Computed values

- InAlGaP$_3$ (space group P3m1), (11$\bar{2}$0) slab, 4.0 Å film: hybrid DFT (HSE06) IP 6.11 eV
- L12 Ni3Mn (space group Pm-3m), (111) surface, 8.1 Å film: DFT-PBEsol DOS near E$_F$ (about ±0.2 eV) 1.174 states/eV per atom, DOS spin polarization near E$_F$ -17.35 %, highest spin magnetic moment among all atomic sites 3.418 μB
- 211 MAX phase AlZr$_2$C, (11$\bar{2}$0) slab, 8.2 Å film: DFT (r2SCAN) DOS near E$_F$ (about ±0.2 eV) 0.662 states/eV per atom
- Hf3S4Se2 (space group C2/m), sheet, 1 layer: HSE06@PBE IP 6.37 eV
- GaInSeS (space group P3m1): PBEsol+D3(BJ) (remark: doubtful: it includes the strain energy of another functional's geometry) mixing enthalpy with respect to P$\bar{6}$m2 In$_2$SeS and P$\bar{6}$m2 Ga$_2$SeS 26.91 meV/atom
- NbTiSr$_2$O$_6$ (space group P4/mmm): DFT (r2SCAN) DOS near E$_F$ (about ±0.4 eV) 0.217 states/eV per atom
- Ti$_3$Zr$_2$HfH$_6$ (space group Pm): vdW-DF-cx enthalpy of formation -0.45 eV atom⁻¹
- LuY$_3$N$_4$ (space group Pm$\bar{3}$m): DFT-PBE bulk modulus 164 GPa
- chalcopyrite copper gallium sulfide, (1 1 0) slab, 9.4 Å film: DFT-PBE IP 5.35 eV
- HfNi2Sb (space group P63/mmc), Nb substituting for Hf, 12.5% Nb: DFT (r2SCAN) DOS near E$_F$ (about ±0.4 eV) 0.547 states/eV per atom
- HfTiO4 (space group P4/nbm): DFT (r2SCAN) (remark: doubtful: it includes the strain energy of another functional's geometry) enthalpy of formation -3.60 eV atom⁻¹ [expt.: HfTiO4 (orthorhombic alpha-PbO2 type, disordered, Pbcn): formation enthalpy -3.513 eV/atom (powder, 298 K, oxide-melt solution calorimetry with tabulated oxide enthalpies)]
- zinc-blende beryllium sulfide (space group F$\bar{4}$3m): DFT-PBE theoretical energy gap 3.15 eV [expt.: band gap 5.5 eV]
- Mo$_4$SrBa$_3$O$_{16}$ (space group P1), F incorporated on the O sublattice (site 16 of 16), 1 in 32: HSE06@PBE theoretical largest spacing between adjacent energy levels near the Fermi level 3.396 eV, theoretical energy gap between occupied and unoccupied states 2.081 eV, net μ$_{spin}$ per cell 1 μB, highest spin magnetic moment among all atomic sites 0.695 μB
- ruthenium dioxide (space group P4$_2$/mnm), neutral O vacancy, 24-atom cell: DFT-PBEsol mean radial displacement of the defect's first coordination shell (positive outward) -0.012 angstrom, maximum host-atom displacement 0.038 angstrom
- zinc-blende AlP (space group F-43m), (110) surface, 15.6 Å film: hybrid DFT (HSE06) theoretical energy gap 1.99 eV [expt.: bulk AlP (zinc blende, F-43m): band gap 2.43 eV (298 K)]
- Co$_2$Mn (space group P$\bar{3}$m1), (0001) slab, 17.6 Å film: DFT-PBEsol (remark: doubtful) WF 5.01 eV
- titanium monosilicide (space group Cmmm), (0 1 0) slab, 4.2 Å film: r²SCAN+rVV10 DOS near E$_F$ (about ±0.2 eV) 0.408 states/eV per atom
- lead iron tantalate (space group Fm$\bar{3}$m), neutral Fe-on-Ta antisite, 40-atom cell: DFT (r2SCAN) (remark: not the ground state) mean radial displacement of the defect's first coordination shell (positive outward) -0.067 angstrom, maximum host-atom displacement 0.087 angstrom
- Ru$_2$GeSi (space group P2$_1$), (0 0 1) slab, 4.8 Å film: DFT-PBE specific surface energy 1.99 J/m^2
- Sn$_2$STe$_2$Se (space group P2/m): PET-OMAD-S (machine-learned potential) (remark: doubtful: it includes the strain energy of another functional's geometry) mixing enthalpy with respect to P2/m Sn$_2$SSe$_3$ and P2/m Sn$_2$STe$_3$ 16.69 meV/atom
- AlGaN$_2$ (space group C222), neutral interstitial N, under -1.5% of biaxial strain in the (110) plane ({100} on the underlying cubic axes), 32-atom cell, from the pure elements: PBE+D3 (remark: doubtful: it includes the strain energy of another functional's geometry) defect formation enthalpy ΔH$_f$ 5.22 eV
- Bi3SbTe6 (space group R3m), As substituting for Te (site 4 of 6), 5.56% As: r²SCAN+D3(BJ) length of lattice vector a 4.343 angstrom, lattice parameter c 61.94 angstrom, average bond length at the dopant site (3 nearest neighbors) 2.819 angstrom, ΔV$_{atom}$/V$_{atom}$ -2.129 %
- ZnMgO$_2$ (space group P3m1), N incorporated on the O sublattice (site 1 of 8), 12.5% N: DFT (r2SCAN) (remark: doubtful: the moment doesn't fit the electron count, so bands are partly filled on this k-mesh) theoretical largest spacing between adjacent energy levels near the Fermi level 0.430 eV, theoretical energy gap between occupied and unoccupied states 0.000 eV [expt.: Mg0.5Zn0.5O (alloy): band gap 4.5 eV (film)]
- AlAgSSe (space group Cc): DFT-PBE average electron effective mass 0.17 m_0
- AlCuNCl (space group P3m1), (11$\bar{2}$0) slab, 6.5 Å film: SevenNet-l3i5+D3(BJ) (machine-learned potential) specific surface energy 1.10 J/m^2
- B2 ruthenium aluminide (space group Pm$\bar{3}$m): PET-OMAD-S (machine-learned potential) enthalpy of formation -0.63 eV atom⁻¹ [expt.: formation enthalpy -124 kJ/mol (give or take 0.017, by direct synthesis calorimetry)]
- Au$_2$Pd (space group I4/mmm): PET-MAD-S 1.6 (machine-learned potential) V/N 16.8 Å³ per atom
- ZnHf$_4$Si (space group I422), (1 0 0) slab, 9.9 Å film: DFT-PBE DOS near E$_F$ (about ±0.2 eV) 0.929 states/eV per atom
- NbSn2S4Se2 (space group Cm): PBE+D3(BJ) DOS near E$_F$ (about ±0.2 eV) 0.233 states/eV per atom
- MgCd$_5$S$_5$Se (space group P31m), (10$\bar{1}$0) slab, 12.4 Å film: DFT-PBEsol IP 6.11 eV
- SbBr3 (space group R-3), sheet, 3 layers: r²SCAN+D3(BJ) cleavage energy E$_{cl}$ 0.16 J/m^2
- BiPb (space group P4/mmm), (1 1 0) slab, 15.0 Å film: r²SCAN+SOC WF 3.99 eV